Calculated properties

GGA-PBE gives rhombohedral HfNb2VC4 (R3m, #160) a lattice parameter a of 3.151 angstrom, a unit-cell parameter c of 30.71 angstrom, a calculated density of 8.741 g/cm^3, an avg. NN distance r_NN of 2.206 angstrom, a minimum first-shell distance around Nb of 2.225 angstrom and a d_max from Nb to its first coordination shell of 2.242 angstrom. GGA-PBE gives orthorhombic Fe2Co2PtNi (Amm2, #38) (+1% equibiaxial strain in (001)) a lattice parameter a of 2.916 angstrom, a lattice parameter b of 5.709 angstrom, a unit-cell parameter c of 17.62 angstrom, a calculated density of 10.95 g/cm^3, an avg. NN distance r_NN of 2.458 angstrom and a minimum first-shell distance around Pt of 2.650 angstrom. In the lab, unstrained CaCd2As2 (CaAl2Si2 type, P-3m1) shows a = 4.391, c = 7.184 Å (X-ray diffraction) and a density of 5.74 g/cm³ (X-ray density, X-ray diffraction). GGA-PBE gives trigonal CaCd2As2 (P-3m1, #164) (-0.5% equibiaxial strain in (0001)) a lattice parameter a of 4.429 angstrom, a unit-cell parameter c of 7.253 angstrom, a calculated density of 5.589 g/cm^3, an avg. NN distance r_NN of 2.798 angstrom, a minimum first-shell distance around As of 2.730 angstrom and a d_max from As to its first coordination shell of 3.073 angstrom. r²SCAN predicts that tetragonal BaTaPO2 (P4/mmm, #123) has a lattice parameter a of 4.176 angstrom, a unit-cell parameter c of 4.933 angstrom, a calculated density of 7.361 g/cm^3 and an avg. NN distance r_NN of 2.336 angstrom. GGA-PBE gives tetragonal FeCo3PtNi3 (P4mm, #99) (uniaxially strained by +2% along [001]) a lattice parameter a of 3.584 angstrom, a unit-cell parameter c of 7.310 angstrom, a calculated density of 10.68 g/cm^3, an avg. NN distance r_NN of 2.523 angstrom, a minimum first-shell distance around Ni of 2.516 angstrom and a d_max from Ni to its first coordination shell of 2.623 angstrom. GGA-PBEsol gives HfTa2C3 (Immm) (+2.25% biaxial strain in the (001) plane) a lattice parameter a of 3.248 angstrom, a lattice parameter b of 4.588 angstrom, a unit-cell parameter c of 9.409 angstrom, a calculated density of 13.65 g/cm^3, an avg. NN distance r_NN of 2.252 angstrom and a minimum first-shell distance around Ta of 2.245 angstrom. In the lab, NiGe (Pnma) shows a = 5.381, b = 3.428, c = 5.811 Å (diffraction, on the paper's own axes). GGA-PBE predicts that orthorhombic nickel germanide (Pnma, #62) (+0.75% equibiaxial strain in (001)) has a lattice parameter a of 5.434 angstrom, a lattice parameter b of 3.504 angstrom, a unit-cell parameter c of 5.797 angstrom, a calculated density of 7.903 g/cm^3, an avg. NN distance r_NN of 2.358 angstrom and a minimum first-shell distance around Ge of 2.358 angstrom. GGA-PBEsol predicts that monoclinic NbVO5 (Cm, #8) (+2.4% equibiaxial strain in (010)) has a lattice parameter a of 12.54 angstrom, a lattice parameter b of 3.639 angstrom, a calculated density of 3.966 g/cm^3, an avg. NN distance r_NN of 1.755 angstrom, a minimum first-shell distance around V of 1.588 angstrom and a d_max from V to its first coordination shell of 2.097 angstrom. GGA-PBE gives trigonal NbTa2O6 (P-3m1, #164) (+1.2% equibiaxial strain in (0001)) a lattice parameter a of 3.670 angstrom, a unit-cell parameter c of 8.070 angstrom, a calculated density of 9.715 g/cm^3, an avg. NN distance r_NN of 2.099 angstrom, a minimum first-shell distance around Ta of 2.027 angstrom and a d_max from Ta to its first coordination shell of 2.236 angstrom. r²SCAN predicts that Ga6AlP2As5 (R3m) (+2% uniaxial strain along [0001]) has a lattice parameter a of 3.952 angstrom, a unit-cell parameter c of 69.32 angstrom, a calculated density of 4.686 g/cm^3, an avg. NN distance r_NN of 2.423 angstrom, a minimum first-shell distance around As of 2.441 angstrom and a d_max from As to its first coordination shell of 2.485 angstrom. GGA-PBE gives orthorhombic La2WMoN6 (Pmm2, #25) (uniaxially strained by -1.2% along [010]) a lattice parameter a of 3.898 angstrom, a lattice parameter b of 7.696 angstrom, a unit-cell parameter c of 4.647 angstrom, a calculated density of 7.642 g/cm^3, an avg. NN distance r_NN of 2.017 angstrom and a minimum first-shell distance around N of 1.774 angstrom. GGA-PBE predicts that orthorhombic Ta2Mo3Co3 (Amm2, #38) (P = 5 GPa) has a lattice parameter a of 4.354 angstrom, a lattice parameter b of 5.186 angstrom, a unit-cell parameter c of 10.09 angstrom, a calculated density of 12.05 g/cm^3, an avg. NN distance r_NN of 2.568 angstrom and a minimum first-shell distance around Co of 2.560 angstrom. r²SCAN predicts that trigonal GaAl5P3As3 (P3m1, #156) has a lattice parameter a of 3.941 angstrom, a unit-cell parameter c of 19.31 angstrom, a calculated density of 3.338 g/cm^3, an avg. NN distance r_NN of 2.396 angstrom, a minimum first-shell distance around Al of 2.369 angstrom and a d_max from Al to its first coordination shell of 2.455 angstrom. PBE+D3(BJ) predicts that rhombohedral Sb3AsSe3 (R3m, #160) (uniaxially strained by +1.2% along [1-100]) has a lattice parameter a of 10.39 angstrom, a unit-cell parameter c of 6.526 angstrom, a calculated density of 5.570 g/cm^3, an avg. NN distance r_NN of 2.486 angstrom, a minimum first-shell distance around Se of 2.407 angstrom and a d_max from Se to its first coordination shell of 2.591 angstrom. GGA-PBE gives BaCaV2O6 (P4/mmm) (spins ferromagnetic) a lattice parameter a of 3.890 angstrom, a unit-cell parameter c of 7.756 angstrom, a calculated density of 5.309 g/cm^3 and an avg. NN distance r_NN of 2.079 angstrom. When unstrained ZrO2 (tetragonal, P42/nmc) is measured, a = 5.11 Å (face-centred fluorite-type cell) and the density is 6.1 g/cm³. GGA-PBE gives ZrO2 (P42/nmc) (-2% biaxial strain in the (001) plane) a lattice parameter a of 3.550 angstrom, a unit-cell parameter c of 5.332 angstrom, a calculated density of 6.089 g/cm^3, an avg. NN distance r_NN of 2.060 angstrom, a minimum first-shell distance around Zr of 2.060 angstrom and a d_max from Zr to its first coordination shell of 2.060 angstrom. r²SCAN gives Hf2Sn2S7Se (Cm) a lattice parameter a of 12.83 angstrom, a lattice parameter b of 7.358 angstrom, a unit-cell parameter c of 7.362 angstrom, a calculated density of 5.209 g/cm^3, an avg. NN distance r_NN of 2.553 angstrom and a conventional unit cell angle β of 124.5 °. GGA-PBEsol predicts that rhombohedral Li2CoMn3O8 (R3m, #160) (-1% equibiaxial strain in (0001)) has a lattice parameter a of 5.634 angstrom, a unit-cell parameter c of 14.21 angstrom, a calculated density of 4.662 g/cm^3, an avg. NN distance r_NN of 1.878 angstrom, a minimum first-shell distance around Co of 1.865 angstrom and a d_max from Co to its first coordination shell of 1.941 angstrom. GGA-PBE predicts that tetragonal ZrTi3O8 (P-4m2, #115) (uniaxially strained by -3% along [001]) has a lattice parameter a of 3.895 angstrom, a unit-cell parameter c of 9.680 angstrom, a calculated density of 4.101 g/cm^3, an avg. NN distance r_NN of 1.970 angstrom, a minimum first-shell distance around Zr of 2.028 angstrom and a d_max from Zr to its first coordination shell of 2.180 angstrom. GGA-PBE predicts that tetragonal Na2NiCoAs2 (P-4m2, #115) has a lattice parameter a of 3.963 angstrom, a unit-cell parameter c of 6.910 angstrom, a calculated density of 4.797 g/cm^3, an avg. NN distance r_NN of 2.588 angstrom, a minimum first-shell distance around Ni of 2.383 angstrom and a d_max from Ni to its first coordination shell of 2.383 angstrom. GGA-PBEsol gives tetragonal Ba2La2MnO6 (I4/mmm, #139) a lattice parameter a of 3.779 angstrom, a unit-cell parameter c of 25.30 angstrom, a calculated density of 6.464 g/cm^3 and an avg. NN distance r_NN of 2.262 angstrom. rev-vdW-DF2 predicts that trigonal Sn3Ge2C (P3m1, #156) (-2.4% equibiaxial strain in (0001)) has a lattice parameter a of 3.452 angstrom, a unit-cell parameter c of 13.04 angstrom, a calculated density of 6.333 g/cm^3, an avg. NN distance r_NN of 2.367 angstrom, a minimum first-shell distance around Ge of 1.918 angstrom and a d_max from Ge to its first coordination shell of 2.788 angstrom. PBE+D3(BJ) gives trigonal MoReS3Se (P3m1, #156) (-1.5% equibiaxial strain in (0001)) a lattice parameter a of 3.086 angstrom, a unit-cell parameter c of 12.48 angstrom, a calculated density of 7.378 g/cm^3, an avg. NN distance r_NN of 2.413 angstrom, a minimum first-shell distance around Re of 2.361 angstrom and a d_max from Re to its first coordination shell of 2.591 angstrom. GGA-PBEsol gives orthorhombic In3Ga2P3As2 (Imm2, #44) a lattice parameter a of 4.078 angstrom, a lattice parameter b of 4.089 angstrom, a unit-cell parameter c of 29.05 angstrom, a calculated density of 4.981 g/cm^3, an avg. NN distance r_NN of 2.475 angstrom and a minimum first-shell distance around In of 2.536 angstrom.